DFT results

r2SCAN meta-GGA gives tetragonal AgBSe2 (I-42d) a pressure coefficient of the highest-frequency mode of 8.6 cm-1/GPa, a mode Grüneisen parameter of the highest-frequency phonon of 1.16, a lowest Grüneisen parameter among modes from 50 cm-1 upward of 0.67 and a bulk modulus (K) of 78 GPa. r2SCAN meta-GGA predicts that tetragonal ZrS (P4/nmm) has a pressure coefficient of the highest-frequency mode of 4.2 cm-1/GPa, a mode Grüneisen parameter of the highest-frequency phonon of 1.72, a lowest Grüneisen parameter among modes from 50 cm-1 upward of 0.16 and a bulk modulus (K) of 119 GPa. r2SCAN meta-GGA predicts that cubic Sc3GaN (Pm-3m) has a pressure coefficient of the highest-frequency mode of 8.3 cm-1/GPa, a mode Grüneisen parameter of the highest-frequency phonon of 1.85, a lowest Grüneisen parameter among modes from 50 cm-1 upward of 0.8 and a bulk modulus (K) of 119 GPa. r2SCAN meta-GGA predicts that tetragonal ZnGa2GeN4 (I-42m) has a pressure coefficient of the highest-frequency mode of 4.8 cm-1/GPa, a mode Grüneisen parameter of the highest-frequency phonon of 1.27, a lowest Grüneisen parameter among modes from 50 cm-1 upward of 0.37 and a bulk modulus (K) of 193 GPa. r2SCAN meta-GGA gives 8H-SiC a pressure coefficient of the highest-frequency mode of 4.5 cm-1/GPa, a mode Grüneisen parameter of the highest-frequency phonon of 1.07, a lowest Grüneisen parameter among modes from 50 cm-1 upward of -0.04 and a bulk modulus (K) of 228 GPa. In experiments on SiC (β, F-43m), the bulk modulus is 220 GPa. r2SCAN meta-GGA gives trigonal Ti10Ga6N (P-31m) a pressure coefficient of the highest-frequency mode of 4.5 cm-1/GPa, a mode Grüneisen parameter of the highest-frequency phonon of 1.25, a lowest Grüneisen parameter among modes from 50 cm-1 upward of -0.1 and a bulk modulus (K) of 133 GPa. r2SCAN meta-GGA predicts that rhombohedral CaGe(BO3)2 (R-3) has a pressure coefficient of the highest-frequency mode of 5.0 cm-1/GPa, a mode Grüneisen parameter of the highest-frequency phonon of 0.53, a lowest Grüneisen parameter among modes from 50 cm-1 upward of -0.11 and a bulk modulus (K) of 134 GPa. r2SCAN+rVV10 predicts that orthorhombic BiSbO3 (Pnnm) has a pressure coefficient of the highest-frequency mode of 5.5 cm-1/GPa, a mode Grüneisen parameter of the highest-frequency phonon of 0.21, a lowest Grüneisen parameter among modes from 50 cm-1 upward of -0.3 and a bulk modulus (K) of 31 GPa. r2SCAN meta-GGA predicts that CuCdAlS3 (Cm) has a pressure coefficient of the highest-frequency mode of 7.2 cm-1/GPa, a mode Grüneisen parameter of the highest-frequency phonon of 1.16, a lowest Grüneisen parameter among modes from 50 cm-1 upward of -1.5 and a bulk modulus (K) of 76 GPa. r2SCAN meta-GGA gives thiospinel CuZr2S4 a pressure coefficient of the highest-frequency mode of 6.8 cm-1/GPa, a mode Grüneisen parameter of the highest-frequency phonon of 1.72, a lowest Grüneisen parameter among modes from 50 cm-1 upward of -0.2 and a bulk modulus (K) of 95 GPa. r2SCAN+rVV10 predicts that orthorhombic HgCd2Se2S (Cmc21) has a pressure coefficient of the highest-frequency mode of 7.8 cm-1/GPa, a mode Grüneisen parameter of the highest-frequency phonon of 1.59, a lowest Grüneisen parameter among modes from 50 cm-1 upward of -1.4 and a bulk modulus (K) of 56 GPa. r2SCAN meta-GGA predicts that B1 MgSe has a pressure coefficient of the highest-frequency mode of 8.9 cm-1/GPa, a mode Grüneisen parameter of the highest-frequency phonon of 3.23, a lowest Grüneisen parameter among modes from 50 cm-1 upward of 3.23 and a bulk modulus (K) of 66 GPa. As measured, it has a bulk modulus of 62.8 GPa (powder, energy-dispersive X-ray diffraction under pressure). r2SCAN meta-GGA gives Ir4Si5 (P21/m) a pressure coefficient of the highest-frequency mode of 2.4 cm-1/GPa, a mode Grüneisen parameter of the highest-frequency phonon of 1.07, a lowest Grüneisen parameter among modes from 50 cm-1 upward of 1.07 and a bulk modulus (K) of 218 GPa. r2SCAN meta-GGA gives D019 LaAl3 a pressure coefficient of the highest-frequency mode of 6.0 cm-1/GPa, a mode Grüneisen parameter of the highest-frequency phonon of 1.17, a lowest Grüneisen parameter among modes from 50 cm-1 upward of 0.59 and a bulk modulus (K) of 65 GPa. In the lab, LaAl3 (P63/mmc) shows a bulk modulus of 63 GPa (high-pressure equation of state). r2SCAN+rVV10 gives cristobalite-like GeSe2 (I-42d) a pressure coefficient of the highest-frequency mode of 3.4 cm-1/GPa, a mode Grüneisen parameter of the highest-frequency phonon of 0.23, a lowest Grüneisen parameter among modes from 50 cm-1 upward of -0.2 and a bulk modulus (K) of 20 GPa. r2SCAN meta-GGA gives tetragonal YNbO4 a pressure coefficient of the highest-frequency mode of 1.9 cm-1/GPa, a mode Grüneisen parameter of the highest-frequency phonon of 0.32, a lowest Grüneisen parameter among modes from 50 cm-1 upward of -1.9 and a bulk modulus (K) of 139 GPa.